First-principles data

Within r2SCAN+rVV10, Ag2CuVTe4 (silver copper vanadium telluride) (P-42m) is found to have an average volume per atom of 29.1 Å3/atom.

Within r2SCAN+U, CdCrO(PO4) (C2/c) is found to have a ΔE_f of -2.23 eV/atom.

LaNiSb (lanthanum nickel antimonide) (F-43m) was studied in the RPA on a second structure type (on r2SCAN's orbitals), where its ΔE_RPA (ZrBeSi-type phase − this phase) equals -21 meV/atom.

Within PBEsol+DMFT at 600 K with a fixed double counting, HfMnAl intermetallic (Imma) (double counting: fixed, bands: pbesol, kelvin: 600) is found to have a DMFT magnetic-ion character of the band-edge states (lesser of the two edge values, 0 if there is no gap or a broad band defines it) of 0.00 %.

Within r²SCAN, SrCa2Ti2O7 (I4/mmm) is found to have an average volume per atom of 12.2 Å3/atom.

orthorhombic CuGeO3 was studied in r2SCAN+U+rVV10, where its spin-spiral energy gain over the lowest collinear state equals 0.0 meV per magnetic atom, its fraction of the spin-twist energy cost canceled by competing exchange interactions equals 60 %, its deviation from collinearity of the nearest mutually rotated spins in the spin spiral equals 0.00 ° and its spin-spiral rotation angle per unit length equals 0 ° per nm.

CaRhIn2 intermetallic (Pnma) was studied in r²SCAN, where its average volume per atom equals 22.3 Å3/atom.

Sr8Bi4O17 (Cm) was studied in r²SCAN, where its density equals 6.30 g cm⁻³, its decomposition energy (negative if stable) equals 62 meV/atom and its energy of cohesion equals 4.66 eV/atom.

Within r²SCAN, SrCuBi (P63/mmc) is found to have a ΔE_f of -0.64 eV/atom.

TiPd6Cu intermetallic (P4/mmm) was studied in r²SCAN, where its ΔE_f equals -0.38 eV/atom.

Ga2GeSe (I-42d) (compare: mixture) was studied in PBEsol against the same mixture relaxed again, where its PBEsol decomposition energy ΔE_decomp (compound minus competing-phase mixture) equals 13 meV/atom.

Within r2SCAN+rVV10, SrBrCl (Pnma) is found to have a shear modulus of elasticity of 7 GPa and an elastic modulus of 20 GPa.

When FeSi2 (Cmce) is measured, the band gap is 0.88 eV (thermal gap extrapolated to 0 K, intrinsic range, resistivity vs temperature). Within HSE06 with 5% exact exchange, FeSi2 (Cmce) (share: 5) is found to have a HSE06 band gap with 5% exact exchange of 0.86 eV.

Pb3Zr2TiO9 (lead zirconium titanium oxide) (P3m1) was studied in r²SCAN, where its average volume per atom equals 13.9 Å3/atom.

Within r²SCAN, ordered ZnGe0.5Si0.5P2 (I-4) is found to have a compression modulus of 89 GPa.

Within r²SCAN, RbCuMnSe2 (rubidium copper manganese selenide) (I-4m2) is found to have a density of 5.00 g cm⁻³, a decomposition energy (negative if stable) of -17 meV/atom and an energy of cohesion of 3.55 eV/atom.

BaBi2Mo4O16 (barium bismuth molybdenum oxide) (C2/c) was studied in HSE, where its calculated band gap equals 3.90 eV.

Within r²SCAN, LaCu (Pnma) is found to have a density of 6.81 g cm⁻³, a decomposition energy (negative if stable) of -9 meV/atom and a DOS(E_F) of 0.55 per eV per atom.

dolomite-type SrMg(CO3)2 was studied in r²SCAN, where its shear modulus of elasticity equals 38 GPa and its elastic modulus equals 100 GPa.

MgHgTe2 (R3m) was studied in HSE, where its calculated band gap equals 0.98 eV.

GdThBi2 (R-3m) was studied in r²SCAN, where its average volume per atom equals 33.3 Å3/atom.

CaTi2Ir2 intermetallic (I4/mmm) was studied in r²SCAN, where its shear modulus of elasticity equals 33 GPa and its elastic modulus equals 93 GPa.

the Sb2OSe2 (100) surface (C2/m) was studied in r2SCAN+rVV10, where its surface energy σ equals 0.22 J/m2.

In the lab, Co2MnGe (Fm-3m) shows an ordered moment of 3.61 μB (for Mn, spin moment, neutron scattering) and a saturation magnetisation of 1.259 T (L21). Within r²SCAN, Co2MnGe (Fm-3m) is found to have a highest magnetic moment on any atom of 3.17 μB, a saturation magnetization of 1.27 T, a spin polarization ratio at the Fermi energy (absolute value) of 80 % and a min(E_non-FM) − E_FM of 150 meV per magnetic atom.

As measured, Al5C3N (P63mc) has a volume of 11.22 Å³/atom (diffraction). Al5C3N (P63mc) was studied in r²SCAN, where its average volume per atom equals 11.3 Å3/atom.

Within r²SCAN, HfO2 (hafnium oxide) (P42/nmc) is found to have a magnetic moment of 0.00 Bohr magnetons per atom.

Within AFQMC on cohesion (against r2SCAN), Ca3PCl3 (Pm-3m) is found to have an AFQMC correction to the cohesive energy of -0.08 eV/atom.

Rb6O2Te (Fm-3m) was studied in r²SCAN, where its compression modulus equals 17 GPa.

ZrFe6Ge6 (zirconium iron germanide) (P6/mmm) was studied in r²SCAN, where its magnetic moment equals 0.00 Bohr magnetons per atom.

Within r2SCAN+U, FeIrO4 (iron iridium oxide) (I41md) is found to have a ΔE_f of -1.24 eV/atom.

Within r²SCAN, Ca2(Se2O5)(SeO3) (P-1) is found to have a calculated band gap of 3.94 eV.

In experiments on ThS (Fm-3m), the formation enthalpy is -2.05 eV/atom (single crystal, 298 K). NaCl-type ThS was studied in r²SCAN, where its ΔE_f equals -2.04 eV/atom.